DFT results

Crystal & Symmetry & experiment & Method & Remark & Average volume per atom [A^3/atom] \\
\hline
TaN & I41md & TaN (P6/mmm): volume 11.31 Å³/atom (diffraction) & DFT-r2SCAN & - & 10.8 \\
elemental tantalum & #229 & volume 18.06 Å³/atom (diffraction) & DFT-PBEsol & - & 17.7 \\
Hf$_2$TaNb$_2$N$_5$ & #44 & - & SevenNet-0 (machine-learned potential) & - & 11.3 \\
Si$_2$Ge$_3$C$_3$ & #160 & - & optB88-vdW & - & 14.4 \\
ordered WGe$_{0.5}$Si$_{1.5}$ & #65 & - & SevenNet-0 (machine-learned potential) & - & 14.1 \\
WMoN & Imma & - & DFT-PBEsol & - & 12.0 \\
WRuO$_4$ & #113 & - & PET-OMat-S (machine-learned potential) & - & 11.3 \\
ordered NaTa$_{0.5}$Nb$_{0.5}$O$_3$ & #225 & - & SevenNet-l3i5+D3(BJ) (machine-learned potential) & - & 12.6 \\
Y2In2Ga3AlN8 & Pm & - & DFT-PBE & - & 14.3 \\
CsBa3 & Fm-3m & - & DFT-r2SCAN & - & 73.9 \\
Pb$_2$SnS$_2$Se & #8 & - & DFT-PBE & - & 27.5 \\
ordered AlP$_{0.5}$As$_{0.5}$ & #8 & - & SevenNet-0 (machine-learned potential) & - & 22.1 \\
BaAg$_2$ZrO$_4$ & #12 & - & MACE-MPA-0 (machine-learned potential) & - & 18.9 \\
AlSc$_2$N$_3$ & #139 & - & DFT-PBE & - & 10.6 \\
Nb$_3$Al$_8$ & #12 & - & PET-OMat-S (machine-learned potential) & - & 16.2 \\
ordered SrZr$_{0.5}$Ti$_{0.5}$O$_3$ & #123 & - & SevenNet-0+D3(BJ) (machine-learned potential) & - & 13.3 \\
AgAl & #187 & AgAl (R-3m): volume 17.18 Å³/atom (diffraction) & EAM (force field) & doubtful: it relaxed to a cell whose proportions differ from the given one's by over 8% & 16.9 \\
GeSiC & #44 & - & PET-OMat-S (machine-learned potential) & - & 14.5 \\
BiSbSTe2 & R3m & - & DFT (LDA) & - & 29.0 \\
Ba2YNbO6 & Fm-3m & volume 14.99 Å³/atom (diffraction) & DFT-r2SCAN & - & 15.1 \\
CdHgZnSe$_3$ & #156 & - & DFT-PBEsol & - & 26.4 \\
Zn$_3$S$_2$Se & #156 & - & DFT-PBEsol & - & 20.2 \\
ordered CdS$_{0.5}$Te$_{0.5}$ & #156 & - & PET-OMAD-S (machine-learned potential) & - & 29.3 \\
Hf2N2ClBr & R3m & - & PBE+D3(BJ) & - & 17.5 \\
AgCl & F-43m & AgCl (Fm-3m): volume 21.33 Å³/atom (diffraction) & DFT-PBEsol & - & 25.5 \\
InGaAl2Se2S4 & Pm & - & DFT-PBEsol & - & 24.0 \\
Mn$_3$AlC & #221 & - & DFT-PBEsol & - & 10.6 \\
HgZnSeTe & P3m1 & - & Stillinger-Weber (force field) & - & 28.2 \\
ordered AlSb$_{0.75}$As$_{0.25}$ & #215 & - & DFT (LDA) & - & 26.8 \\
ZrTi3N4 & Cmmm & - & DFT-PBE & - & 10.3 \\
RbNa & Pm-3m & - & PBEsol+D3(BJ) & - & 53.6 \\
HfCoGa & P-62m & - & PET-OMat-S (machine-learned potential) & - & 15.3 \\